Calculated properties

hexagonal SbIn2As3 (P-6m2) by PBE → density of states within about 0.2 eV of the Fermi energy 0.471 states/eV per atom
Ga2O3 (R-3), +2.4% uniaxial strain along [0001] by PBEsol → a-axis lattice constant 5.016 Å, c-axis length 14.24 Å, ρ 6.020 g/cc, mean nearest-neighbor separation 1.926 Å, shortest O–neighbor distance in the first coordination shell 1.906 Å, maximum distance from O to its first-shell neighbors 2.142 Å; vs measured: unstrained Ga2O3 (corundum, R-3c): density = 6.44 g/cm³ (calculated from unit cell)
tetragonal Al5P3As2 (I-4m2) by PBE → atomic volume 21.9 Å^3/atom
wurtzite GaAs (P6_3mc), ε_[0001] = +3.6%, uniaxial by PBE (remark: without LO-TO splitting) → highest Γ-point phonon frequency 253 1/cm; vs measured: GaAs (P63mc): highest zone-centre phonon = 267 cm⁻¹ (nanostructure, Raman scattering at room temperature)
TaTiCN (P3m1) by PBE → DOS at the Fermi level 0.431 states/eV per atom
cubic Pb2FeI6 (Fm-3m) by LDA (remark: doubtful) → density of states within about 0.2 eV of the Fermi energy 0.361 states/eV per atom
monoclinic Ga2AlN3 (C2/c) by MACE-MPA-0 (machine-learned potential) → formation enthalpy -0.42 eV atom⁻¹
monoclinic Li2IrO3 (C2/m), ε_[001] = +2%, uniaxial by PBEsol → magnetic moment per atom 0.17 μB/atom
monoclinic InGaAlSb3 (Cm) by MACE-MPA-0 (machine-learned potential) → B_0 47 GPa
rhombohedral Sn4P3 (R-3m), ε_[11-20] = -0.75%, uniaxial by MACE-MPA-0 (machine-learned potential) → strain energy E_s 0.252 meV atom⁻¹, uniaxial stress (tension positive) -0.458 GPa
rhombohedral CdPbSSe (R3m), biaxial ε_∥ = +1%, (10-10) plane by PET-OMAD-S (machine-learned potential) → strain energy E_s 1.216 meV atom⁻¹, mean biaxial stress (tension positive) 0.821 GPa
Cs2HfCl6 (Fm-3m) by AM05 → calculated E_g 4.25 eV; vs measured: optical gap = 5.6 eV (powder, photoluminescence excitation maximum of the intrinsic 375 nm emission)
tetragonal MgPb2Sn3S6 (P4/mmm) by PET-MAD-S 1.6 (machine-learned potential) → formation enthalpy -0.69 eV atom⁻¹
BiTeCl, sheet by SevenNet-0 (machine-learned potential) → lowest ω_opt(Γ) (< 0 if imaginary) 58.44 1/cm
orthorhombic Ca3SO6 (Cmcm), under 2 GPa by HSE06@PBE → calculated smallest direct gap 3.604 eV
Pt3Ni (Pm-3m), on the lattice of Fe3Ni by r²SCAN → magnetic moment per atom 0.18 μB/atom